crystal  space group  system  method  remark  formation energy per atom [eV atom⁻¹]  experiment
LaSb  P4/mmm  -  optB86b-vdW  -  -1.1  LaSb (Fm-3m): formation enthalpy = -261.1 kJ/mol (300 K, direct-reaction isoperibol calorimetry)
InGa2AsSb2  Cm  -  GAM  doubtful: it includes the strain energy of another functional's geometry  -0.1  -
MgSnF6  R-3  -  PET-MAD-S 1.6+D3(BJ) (machine-learned potential)  doubtful: it relaxed to a cell whose proportions differ from the given one's by over 8%  -3.2  -
ordered ScMnSi$_{0.5}$Ge$_{0.5}$  Pmn2$_{1}$  -  MACE-MPA-0 (machine-learned potential)  not the ground state  -0.6  -
SnPb5SeTeS4  #6  -  DFT-PBEsol  -  -0.5  -
Cu$_{6}$NiPt  C2/m  -  WC  doubtful: it includes the strain energy of another functional's geometry  0.0  -
Cd4ZrTiO8  P2221  -  DFT (LDA)  doubtful: it includes the strain energy of another functional's geometry  -2.2  -
Mn$_{2}$TiS$_{6}$  C2/m  two-dimensional (2D) nanosheet, 1 layer thick  DFT (r2SCAN)  doubtful: it includes the strain energy of another functional's geometry  -1.0  -